{"compound": "titanium nickel silicide (TiNi₂Si₂)", "space_group": "I4/mmm, No. 139", "method": "HSEsol", "remark": "without LO-TO splitting", "maximum zone-center phonon frequency (no LO-TO splitting) [cm^-1]": 571}
{"compound": "potassium lanthanum thallium iodide (KLaTl₂I₆)", "space_group": "R3, No. 146", "method": "DFT (PBEsol)", "remark": "without LO-TO splitting", "maximum zone-center phonon frequency (no LO-TO splitting) [cm^-1]": 130}
{"compound": "YMgLa₂ intermetallic", "space_group": "Fm-3m, No. 225", "method": "optB88-vdW", "remark": "without LO-TO splitting", "maximum zone-center phonon frequency (no LO-TO splitting) [cm^-1]": 178}
{"compound": "Ta₃Cu intermetallic", "space_group": "Pm-3n, No. 223", "method": "DFT-LDA", "remark": "without LO-TO splitting", "maximum zone-center phonon frequency (no LO-TO splitting) [cm^-1]": 250}
{"compound": "IrAg2CuAl4", "space_group": "P3m1", "method": "HSE06 hybrid DFT", "remark": "without LO-TO splitting", "maximum zone-center phonon frequency (no LO-TO splitting) [cm^-1]": 375}
{"compound": "Zr₃Sc₃Ru₂Pd₄ intermetallic", "space_group": "I4/mmm, No. 139", "system": "under biaxial strain of +1.6% in the (110) plane", "method": "SevenNet-l3i5 (machine-learned potential)", "remark": "without LO-TO splitting", "maximum zone-center phonon frequency (no LO-TO splitting) [cm^-1]": 230}
{"compound": "ordered CdSe₀.₅Te₀.₅", "space_group": "I-42d, No. 122", "system": "at a pressure of 2 GPa", "method": "HSE06 hybrid DFT", "remark": "without LO-TO splitting", "maximum zone-center phonon frequency (no LO-TO splitting) [cm^-1]": 191}
{"compound": "Sc₂NbZn intermetallic", "space_group": "P4/mmm, No. 123", "system": "-3.6% biaxial strain in (100), no Poisson relaxation", "method": "PET-OMat-S (machine-learned potential)", "remark": "without LO-TO splitting", "maximum zone-center phonon frequency (no LO-TO splitting) [cm^-1]": 257}
{"compound": "cadmium mercury zinc sulfide (Cd₂HgZnS₄)", "space_group": "Amm2, No. 38", "method": "r2SCAN meta-GGA", "remark": "without LO-TO splitting", "maximum zone-center phonon frequency (no LO-TO splitting) [cm^-1]": 308}
{"compound": "Cd3Zn4Se7", "space_group": "R3m", "method": "DFT (PBEsol)", "remark": "without LO-TO splitting", "maximum zone-center phonon frequency (no LO-TO splitting) [cm^-1]": 236}
{"compound": "HfCo2ZnGe2", "space_group": "P-3m1", "method": "DFT (PBEsol)", "remark": "without LO-TO splitting", "maximum zone-center phonon frequency (no LO-TO splitting) [cm^-1]": 277}
{"compound": "ruthenium iridium silicide (RuIr₂Si₂)", "space_group": "P-3m1, No. 164", "method": "DFT (PBEsol)", "remark": "without LO-TO splitting", "maximum zone-center phonon frequency (no LO-TO splitting) [cm^-1]": 385}
{"compound": "In₂Si₂S₃O₃", "space_group": "P1, No. 1", "system": "uniaxial [001] strain of -2%", "method": "HSE06 hybrid DFT", "remark": "without LO-TO splitting", "maximum zone-center phonon frequency (no LO-TO splitting) [cm^-1]": 890}
{"compound": "CoNi₂Ga intermetallic", "space_group": "P4/mmm, No. 123", "method": "HSE06 hybrid DFT", "remark": "doubtful; without LO-TO splitting", "maximum zone-center phonon frequency (no LO-TO splitting) [cm^-1]": 274}
{"compound": "Al₂NP", "space_group": "Pmm2, No. 25", "method": "DFT (PBEsol)", "remark": "without LO-TO splitting", "maximum zone-center phonon frequency (no LO-TO splitting) [cm^-1]": 711}
{"compound": "SrN2", "space_group": "C2/c", "method": "r2SCAN meta-GGA", "remark": "without LO-TO splitting", "maximum zone-center phonon frequency (no LO-TO splitting) [cm^-1]": 1594}
{"compound": "TiWCoCu intermetallic", "space_group": "Pmmm, No. 47", "method": "optB88-vdW", "remark": "without LO-TO splitting", "maximum zone-center phonon frequency (no LO-TO splitting) [cm^-1]": 318}
{"compound": "GeTiO₄", "space_group": "P2₁/c, No. 14", "method": "DFT (PBEsol)", "remark": "without LO-TO splitting", "maximum zone-center phonon frequency (no LO-TO splitting) [cm^-1]": 795}
{"compound": "Mg₃Ir₂RuIn₃ intermetallic", "space_group": "P-62m, No. 189", "method": "SevenNet-l3i5 (machine-learned potential)", "remark": "without LO-TO splitting", "maximum zone-center phonon frequency (no LO-TO splitting) [cm^-1]": 295}
{"compound": "Fr₂MoOCl₅", "space_group": "I4mm, No. 107", "method": "HISS", "remark": "without LO-TO splitting", "maximum zone-center phonon frequency (no LO-TO splitting) [cm^-1]": 1054}
{"compound": "CH₄", "space_group": "I-43m, No. 217", "system": "at a pressure of 0.5 GPa", "method": "PET-OMat-S+D3(BJ) (machine-learned potential)", "remark": "without LO-TO splitting", "maximum zone-center phonon frequency (no LO-TO splitting) [cm^-1]": 3094}
{"compound": "BaSr2ZnSi2O8", "space_group": "P-3m1", "method": "DFT (PBEsol)", "remark": "without LO-TO splitting", "maximum zone-center phonon frequency (no LO-TO splitting) [cm^-1]": 992}
{"compound": "Mo₃Co intermetallic", "space_group": "Pm-3n, No. 223", "method": "DFT (PBEsol)", "remark": "without LO-TO splitting", "maximum zone-center phonon frequency (no LO-TO splitting) [cm^-1]": 309}
{"compound": "Al2GeSi", "space_group": "Cm", "method": "PET-MAD-S 1.6 (machine-learned potential)", "remark": "without LO-TO splitting", "maximum zone-center phonon frequency (no LO-TO splitting) [cm^-1]": 310}
{"compound": "SiP", "space_group": "R-3m", "system": "at 1.5 GPa", "method": "SevenNet-l3i5+D3(BJ) (machine-learned potential)", "remark": "without LO-TO splitting", "maximum zone-center phonon frequency (no LO-TO splitting) [cm^-1]": 512, "experiment": "SiP (Cmc21) at ambient pressure: highest zone-centre phonon 554 cm⁻¹ (polarised Raman)"}
{"compound": "TeAsCl", "space_group": "P63mc", "system": "+2.4% uniaxial strain along [1-100], other dimensions held", "method": "rVV10", "remark": "without LO-TO splitting", "maximum zone-center phonon frequency (no LO-TO splitting) [cm^-1]": 238}
{"compound": "ScAgZnAl", "space_group": "F-43m", "system": "on the lattice of ScCuZnAl", "method": "PET-OMAD-S (machine-learned potential)", "remark": "without LO-TO splitting", "maximum zone-center phonon frequency (no LO-TO splitting) [cm^-1]": 292}
{"compound": "zirconium arsenide (Zr₂As)", "space_group": "P4/nmm, No. 129", "method": "r2SCAN meta-GGA", "remark": "without LO-TO splitting", "maximum zone-center phonon frequency (no LO-TO splitting) [cm^-1]": 302}
{"compound": "MgAl4As4Se", "space_group": "R3m", "method": "PET-OMat-S (machine-learned potential)", "remark": "without LO-TO splitting", "maximum zone-center phonon frequency (no LO-TO splitting) [cm^-1]": 379}
{"compound": "CaAu₂AgZn₂ intermetallic", "space_group": "P-3m1, No. 164", "method": "r2SCAN meta-GGA", "remark": "without LO-TO splitting", "maximum zone-center phonon frequency (no LO-TO splitting) [cm^-1]": 186}
{"compound": "yttrium hafnium niobium silicide (Y₂HfNbSi₂)", "space_group": "P-4m2, No. 115", "method": "PET-OMat-S (machine-learned potential)", "remark": "without LO-TO splitting", "maximum zone-center phonon frequency (no LO-TO splitting) [cm^-1]": 274}
{"compound": "Cu2Al2SeSTe2", "space_group": "C2", "system": "-1.5% uniaxial strain along [010]", "method": "DFT (PBEsol)", "remark": "without LO-TO splitting", "maximum zone-center phonon frequency (no LO-TO splitting) [cm^-1]": 381}